crystal & symmetry & case & method & remark & result & experimental value \\
\hline
Ni3Si & Pm-3m & neutral Si vacancy, 32-atom cell & PBEsol & - & net spin moment of the cell 2.555 μB; largest spin moment on one atom 0.133 μB & - \\
(10-10)-oriented CoAl surface & R-3m & 6.2 Å film & PBEsol & - & work function 4.35 eV & - \\
(100)-oriented V3RuCo2Si3 surface & Imm2 & 5.8 Å film & PBEsol & - & density of states within about 0.2 eV of the Fermi level 1.001 states/eV per atom & - \\
ScInGe2O7 & C2 & - & PBE & - & calculated band gap 2.76 eV & - \\
3R-MoS2 & R3m & sheet, 3 layers & optB88-vdW & doubtful & ionization potential 5.55 eV & MoS2 (2H monolayer, P63/mmc): ionisation energy 6.02 eV (monolayer, UPS) \\
(001)-oriented CoFe surface & Imma & 4.0 Å film & LDA & - & density of states within about 0.2 eV of the Fermi level 0.820 states/eV per atom; spin polarisation near the Fermi level -52.68 %; largest spin moment on one atom 2.834 μB & - \\
(10-10)-oriented wurtzite InP surface & P63mc & 3.6 Å film & r2SCAN & - & surface energy 0.51 J/m2 & InP (F-43m): surface energy 0.86 J/m² (single crystal, (110) face, indentation bend fracture) \\
FePb2TaO6 & Fm-3m & - & SevenNet-l3i5 (machine-learned potential) & - & volume 13.2 Å³/atom & - \\
BiSbSe3 & Cc & - & PBEsol & - & volume 26.9 Å³/atom & - \\
BAlAsSb & R3m & (11-20) surface, 7.8 Å film & HSE03 & - & ionization potential 5.31 eV & - \\
ordered SnS1.5Se0.5 & P3m1 & Sb substituting for Sn (Sb_Sn) (site 4 of 4), 1 in 12 & PBE+D3(BJ) & doubtful & net spin moment of the cell 0.102 μB; largest spin moment on one atom 0.016 μB & - \\
PdTaNbS6 & Cm & neutral S vacancy (V_S) (site 2 of 6), 27-atom cell & PBE+D3(BJ) & - & density of states within about 0.4 eV of the Fermi level 0.275 states/eV per atom & - \\
(100)-oriented TiGeSb surface & P4/nmm & 9.2 Å film & PBE & - & density of states within about 0.2 eV of the Fermi level 0.711 states/eV per atom & - \\
NiCu2 & Immm & (010) surface, 8.8 Å film & PBEsol & doubtful & density of states within about 0.2 eV of the Fermi level 0.767 states/eV per atom & - \\
TaWSSe3 & P3m1 & Sb substituting for W, 1 in 4 & LDA & doubtful: it includes the strain energy of another functional's geometry & substitution energy 3.87 eV & - \\
ZrSeTe & P-6m2 & As substituting for Se (As_Se), 1 in 8 & PBE+D3(BJ) & - & substitution energy 1.40 eV & - \\
NiPtAs4 & P21/c & Ge substituting for As (Ge_As) (next to 1 As, 2 Ni and 1 Pt), 1 in 16 & PBEsol & - & density of states within about 0.4 eV of the Fermi level 0.249 states/eV per atom & - \\
Co4Ag3Pd & R-3m & - & PBE & - & magnetic moment 0.90 μB/atom & - \\
K2MnV2O7 & P-421m & neutral K vacancy (Vac_K), 24-atom cell & HSE06 & doubtful & calculated widest gap near the Fermi level 1.666 eV & - \\
(100)-oriented Zn2Al5 surface & C2/m & 9.4 Å film & PBE & - & surface energy 0.80 J/m2 & - \\
GeSi3 & Cmcm & (110) surface, 12.7 Å film, hydrogen-capped & HSE06@PBE & - & calculated band gap 1.50 eV & - \\
(010)-oriented TaNbCS surface & Imm2 & 6.3 Å film & PBEsol & - & surface energy 2.53 J/m2 & - \\
Si3C & P-4m2 & neutral C vacancy (V_C), under +1.2% of biaxial strain in the (001) plane, 32-atom cell, C-rich & AM05 & doubtful: it includes the strain energy of another functional's geometry & formation energy 0.90 eV & - \\
(11-20)-oriented ordered AlP0.5As0.5 surface & R3m & 5.9 Å film & HSE03 & - & electron affinity 5.04 eV & - \\
D023 TiAl3 & I4/mmm & (100) surface, 3.9 Å film & PET-OMat-S (machine-learned potential) & - & surface energy 1.61 J/m2 & - \\
NbSiC2 & R3m & In substituting for Si (In_Si), 1 in 7 & PBEsol & - & density of states within about 0.4 eV of the Fermi level 0.366 states/eV per atom & - \\
ordered Hf0.25Zr0.75S2 & P1 & neutral interstitial F (F_i), 24-atom cell, from the pure elements & r2SCAN & doubtful: it includes the strain energy of another functional's geometry & formation energy -1.74 eV & - \\
(10-10)-oriented wurtzite GaSb surface & P63mc & 11.2 Å film & PBE+D3(BJ) & - & ionization potential 4.45 eV & GaSb (F-43m): ionisation energy 4.76 eV \\
(001)-oriented tetragonal ZnP2 surface & - & 18.4 Å film & HSE06@PBE & - & calculated band gap 2.13 eV & bulk ZnP2 (P41212): band gap 2.21 eV (optical spectra) \\
(11-20)-oriented Li2TaSbO6 surface & R-3 & 10.4 Å film & PBE & - & calculated band gap 2.31 eV & - \\
ordered CdS0.6Se0.4 & R3m & - & PET-OMat-S (machine-learned potential) & - & volume 27.6 Å³/atom & - \\
(010)-oriented Ti2HfCN2 surface & Imm2 & 6.5 Å film & PBEsol & - & work function 3.09 eV & - \\